Computed values

formula, symmetry, case, method, result, observed
GaAlAs2, P3m1, -, LDA, calculated band gap 0.7 eV, -
ordered W0.5Mo0.5S0.75Se1.25, "P3m1, no. 156", "biaxial ε∥ = +0.75%, (0001) plane", optB88-vdW, calculated smallest direct gap 1.081 eV, -
alpha-manganese sulfate, -, ferromagnetic (001) sheets with alternating magnetization, WC, net magnetic moment 0.0 μB/atom, -
ordered Sr0.5Ba0.5TiO3, "Fm-3m, no. 225", -, HSE06, calculated smallest direct gap 3.215 eV, "Sr0.5Ba0.5TiO3 (alloy, Pm-3m): smallest direct gap = 3.96 eV (film, optical transmittance)"